RuTi3(010) slab (#71), 8.9 Å slab by PET-OMAD-S (machine-learned potential) → surface energy 2.1 J/m²
Mg2Cd3Se2Te3 (Imm2), neutral Cd vacancy (site 1 of 3), 30-atom cell, from the pure elements by MS1 (remark: doubtful: it includes the strain energy of another functional's geometry) → ΔE_f 3.2 eV
PtMoTa2 (#123) by r2SCAN → cell length a 3.275 angstrom, c-axis lattice parameter 6.211 angstrom, theoretical density 16.28 g/cm^3, average nearest-neighbor distance 2.775 angstrom, mean interatomic distance between tantalum and its 14 nearest neighbouring atoms 2.973 angstrom
LiCu3 (Pm-3m) by LDA (VWN) → theoretical bandgap 0.0 eV
α-OsP4 (P21/c) by PBEsol → formation enthalpy -0.4 eV per atom
alpha-MnSO4 by SevenNet-l3i5 (machine-learned potential) → atomic volume 13 Å³ per atom [expt.: volume = 12.09 Å³/atom (diffraction)]
HgGaTeI, Ge substituting for Ga in a sheet, 1 in 9 by PBEsol (remark: doubtful) → vacuum work function 4.3 eV
Al5P4Sb (#8), neutral missing Al atom (VAl) (site 3 of 5), relative to the pure elements, supercell of 50 atoms by HSE06 → ΔE_f 3.5 eV
Al4GaN2As3 (#160) by r2SCAN → formation enthalpy -0.5 eV per atom
tetragonal ZrOS (P4/nmm), neutral Zr vacancy, 24-atom cell by DD-RSH-CAM (remark: doubtful) → total magnetization of the cell 0.500 Bohr magnetons, largest on-site spin moment 0.461 Bohr magnetons
GaCr2C MAX phase, Hg-for-Ga substitution (HgGa), 1 in every 8 substituted by LDA (remark: doubtful: it includes the strain energy of another functional's geometry) → substitution energy 2.5 eV
Al3GaSb4 (#6), In-for-Ga substitution (InGa), 1 in every 4 substituted by vdW-DF-cx → theoretical width of the largest electronic gap close to E_F 0.674 eV, theoretical E_gap (HOMO-LUMO) 0.674 eV
GaInSc3N5 (#44) by PET-MAD-S 1.6 (machine-learned potential) → formation enthalpy -1.3 eV per atom
La8SiGe5 (I-4), neutral H interstitial, 28-atom cell by r2SCAN → largest displacement of a host atom 0.144 angstrom
Ti3Co4Al (P4/mmm) by r2SCAN+rVV10 → density of states within about 0.4 eV of the Fermi energy 0.400 states/eV per atom, spin polarization near the Fermi level 81.87 %, largest on-site spin moment 1.182 Bohr magnetons
Mg3Pd4In2 (P-3m1) by HSE12s → density of states within about 0.4 eV of the Fermi energy 0.309 states/eV per atom
Cd2ZnSeTe2 (Cmc21), (010) surface, 11.4 Å film by HSE06 → theoretical E_g^dir 2.114 eV
tetragonal MoSrO4, Co-for-Mo substitution (CoMo), 12.5% Co-doped by PBEsol → total magnetization of the cell 1 Bohr magnetons, largest on-site spin moment 0.495 Bohr magnetons
Zn2Mg2BaGe2(11-20) slab (#166), 11.2 Å slab by HSE06 (remark: doubtful: this k-mesh is coarse for a metal) → vacuum work function 3.2 eV
Bi2Sc6SbSe3 (#12) by HSE06 → transverse elastic wave velocity in the polycrystal 2.722 km s⁻¹, θ_D from the mean sound velocity 315.9 K
MnScGe(10-10) slab (#189), 5.6 Å slab by PBEsol → average nearest-neighbor distance 2.551 angstrom, extent of the slab's atomic coordinates along the surface normal 4.510 angstrom, minimum nearest-neighbour distance 2.450 angstrom
V3C, thin film exposing the (100) face, ca. 8 Å thick, outermost vanadium exchanged for niobium by PBEsol → average nearest-neighbor distance 2.034 angstrom, out-of-plane distance between the outermost atoms 6.943 angstrom, nearest-neighbor distance between a substituted site and the rest of the film 2.040 angstrom
InNi2TiZrSb (#43) by PBEsol → atomic volume 18 Å³ per atom
Pb3Mg2S3Se2(11-20) slab (#160), 4.0 Å slab by HSE06 → conduction band minimum below the vacuum level 2.6 eV
In3Cu2Au3Pd(10-10) slab (#189), 6.6 Å slab by PET-MAD-S 1.6 (machine-learned potential) → surface energy 1.0 J/m²
Ga3Fe (#136), Zr-for-Ga substitution (ZrGa) (2-fold site), 1 in every 24 substituted by PBEsol → substitution energy 0.5 eV
Rb2NbCl6 (Fm-3m), (111) surface, 11.5 Å film by r2SCAN → surface energy 0.1 J/m²
Cu2Ag (#164) by HSE06 → theoretical bandgap 0.0 eV
Pt3Zr2Si4 (#14), neutral missing Si atom (VSi) (11-fold site), relative to the pure elements, supercell of 36 atoms by HSE06 (remark: doubtful: it includes the strain energy of another functional's geometry) → ΔE_f 1.4 eV
Al2GaP3 (#156) by HSE06 → theoretical width of the largest electronic gap close to E_F 2.386 eV, theoretical E_gap (HOMO-LUMO) 2.386 eV
CdIn2SnAs4 (I-42m), Pb substituting for Sn, 1 in 4 by r2SCANh (remark: doubtful: the run may have ended in a false, metastable or unconverged electronic or spin state) → theoretical E_gap (HOMO-LUMO) 0.042 eV
Al4CuPdCa2(010) slab (#38), 4.2 Å slab by r2SCAN+SOC → vacuum work function 3.1 eV